Calculations on HfWN2 in P4/mmm, No. 123 with AM05 yield a density of states within about 0.2 eV of the Fermi level of 0.496 states/eV per atom and a mean Fermi velocity of 6.232 10⁵ m/s.
With PBE+D3(BJ), we obtain for SnMoSe2Te2 in P-6m2, No. 187 a density of states within about 0.2 eV of the Fermi level of 0.325 states/eV per atom.
Calculations on Be2RuPt in P4/mmm, No. 123 (at a pressure of 2 GPa) with PBEsol yield a density of states within about 0.2 eV of the Fermi level of 0.586 states/eV per atom.
Calculations on L12 Pt3Ga in Pm-3m with PBEsol yield a density of states within about 0.2 eV of the Fermi level of 0.621 states/eV per atom and a mean Fermi velocity of 3.584 10⁵ m/s.
Calculations on ZnCu2WO4 in P4/mmm, No. 123 with PBE+U yield a density of states within about 0.2 eV of the Fermi level of 0.447 states/eV per atom.
Calculations on Ag3In in Pm-3m, No. 221 (constrained to the Cd3In lattice) with LDA yield a density of states within about 0.2 eV of the Fermi level of 0.342 states/eV per atom.
With LAK, we obtain for Pb2SiC in Cm, No. 8 a density of states within about 0.2 eV of the Fermi level of 0.334 states/eV per atom.
With PBEsol, we obtain for TiHfSi in P6_3/mmc, No. 194 (under biaxial strain of +2.4% in the (0001) plane, other dimensions fixed) (remark: doubtful) a density of states within about 0.2 eV of the Fermi level of 0.399 states/eV per atom.
With PBE+D3(BJ), we obtain for Sb2Te3 in C2/c, No. 15 (at a pressure of 2 GPa) a density of states within about 0.2 eV of the Fermi level of 0.383 states/eV per atom.
With LDA, we obtain for Ti2Ga2SnGe in P4mm, No. 99 a density of states within about 0.2 eV of the Fermi level of 0.657 states/eV per atom.
Calculations on MnFe2 in P-3m1 (-0.75% biaxial strain in the (10-10) plane) with PBEsol yield a density of states within about 0.2 eV of the Fermi level of 1.270 states/eV per atom, a mean Fermi velocity of 2.693 10⁵ m/s, a spin polarisation near the Fermi level of 52.09 % and a largest spin moment on one atom of 2.057 μB.
With WC, we obtain for a free-standing 2D crystal of Zr2MoTiSe8 (remark: doubtful) a density of states within about 0.2 eV of the Fermi level of 0.478 states/eV per atom.
Calculations on ZrNb3Si2Ge2 in Pmm2, No. 25 (-1.6% isotropic strain within the (001) plane) with PBEsol yield a density of states within about 0.2 eV of the Fermi level of 0.546 states/eV per atom and a mean in-plane stress, positive in tension of -5.608 GPa.
With PBE+D3(BJ), we obtain for NbS2 in P-3m1, No. 164 (+3% isotropic strain within the (0001) plane) a density of states within about 0.2 eV of the Fermi level of 0.665 states/eV per atom, a mean Fermi velocity of 4.162 10⁵ m/s, an energy relative to the unstrained cell of 18.71 meV/atom and a mean in-plane stress, positive in tension of 5.307 GPa.
With LAK, we obtain for CoPtCu6 in P-6m2 a density of states within about 0.2 eV of the Fermi level of 0.417 states/eV per atom, a spin polarisation near the Fermi level of -31.52 % and a largest spin moment on one atom of 2.044 μB.
With LDA, we obtain for WRe in Pm-3m a density of states within about 0.2 eV of the Fermi level of 0.860 states/eV per atom, a mean Fermi velocity of 6.468 10⁵ m/s, a Drude plasma energy (mean over directions) of 8.847 eV and a resistivity times mean free path, ρλ (mean over directions) of 4.691 10⁻¹⁶ Ω m².
With PBEsol, we obtain for Nb2W2Mo in Cm, No. 8 a density of states within about 0.2 eV of the Fermi level of 0.501 states/eV per atom.
With WC, we obtain for tetragonal Mo2B (+2% isotropic strain within the (001) plane) a density of states within about 0.2 eV of the Fermi level of 0.777 states/eV per atom.
With PBE, we obtain for SiSn in Fm-3m, No. 225 (+0.75% isotropic strain within the (001) plane) a density of states within about 0.2 eV of the Fermi level of 0.550 states/eV per atom, a mean Fermi velocity of 12.54 10⁵ m/s, an energy relative to the unstrained cell of 1.534 meV/atom and a mean in-plane stress, positive in tension of 1.359 GPa.
Experiment gives unstrained Ni3Fe (Pm-3m) an ordered moment of 2.97 μB (for Fe, neutron diffraction). With PBE, we obtain for Ni3Fe in R-3m, No. 166 (under uniaxial strain of -3.6% in the [0001] direction) a density of states within about 0.2 eV of the Fermi level of 1.200 states/eV per atom, a mean Fermi velocity of 2.660 10⁵ m/s, a spin polarisation near the Fermi level of -67.02 % and a largest spin moment on one atom of 2.439 μB.
With optB86b-vdW, we obtain for Os4Cd3Si3 in C2/m (remark: doubtful: the average over energy may be far from the value at the Fermi level itself, and can even change the other way) a density of states within about 0.2 eV of the Fermi level of 0.712 states/eV per atom.
With LDA, we obtain for Mo6PtAl in Pm-3, No. 200 (remark: doubtful) a density of states within about 0.2 eV of the Fermi level of 0.624 states/eV per atom.
Calculations on Zn2PBr in P-6m2 with LDA yield a density of states within about 0.2 eV of the Fermi level of 0.147 states/eV per atom, a mean Fermi velocity of 3.491 10⁵ m/s, an elastic constant C11 of 75.00 GPa, an elastic constant C12 of 81.82 GPa, an elastic constant C13 of 35.03 GPa and an elastic constant C33 of 123.4 GPa.
With PBEsol, we obtain for rock-salt LaS in Fm-3m a density of states within about 0.2 eV of the Fermi level of 0.541 states/eV per atom, a mean Fermi velocity of 7.307 10⁵ m/s, a Drude plasma energy (mean over directions) of 5.688 eV and a resistivity times mean free path, ρλ (mean over directions) of 11.25 10⁻¹⁶ Ω m².
Calculations on a free-standing 2D crystal of SnCuO2 (uniaxial strain of +1.5% in the sheet plane, transverse to the shortest primitive vector) with PBE (remark: doubtful) yield a density of states within about 0.2 eV of the Fermi level of 0.290 states/eV per atom.
With PBEsol, we obtain for TaNbN in P4/nmm (+2% biaxial strain in the (110) plane, other dimensions held) a density of states within about 0.2 eV of the Fermi level of 0.608 states/eV per atom, an energy relative to the unstrained cell of 18.81 meV/atom and a mean in-plane stress, positive in tension of 11.23 GPa.
With r²SCAN, we obtain for CoNiGeSi in P2_1, No. 4 (under uniaxial strain of +3% in the [010] direction) a density of states within about 0.2 eV of the Fermi level of 0.441 states/eV per atom.
Calculations on AuAlO2 in P4/mmm, No. 123 with vdW-DF-cx (remark: doubtful) yield a density of states within about 0.2 eV of the Fermi level of 0.313 states/eV per atom.
Calculations on Fe4Co in Fmmm, No. 69 (applied [100]–[010] shear of +6.75%) with RPBE yield a density of states within about 0.2 eV of the Fermi level of 0.759 states/eV per atom, a spin polarisation near the Fermi level of 0.91 % and a largest spin moment on one atom of 2.449 μB.
With LAK, we obtain for Au in Im-3m, No. 229 a density of states within about 0.2 eV of the Fermi level of 0.272 states/eV per atom, a mean Fermi velocity of 14.84 10⁵ m/s, an elastic constant C11 of 94.97 GPa, an elastic constant C12 of 101.5 GPa and an elastic constant C44 of 34.70 GPa.
With PBE, we obtain for Co2PtPd in Cmmm, No. 65 a density of states within about 0.2 eV of the Fermi level of 1.195 states/eV per atom, a mean Fermi velocity of 3.129 10⁵ m/s, a spin polarisation near the Fermi level of -69.67 % and a largest spin moment on one atom of 1.907 μB.
Calculations on InBNSb in R3m with PBEsol yield a density of states within about 0.2 eV of the Fermi level of 0.132 states/eV per atom.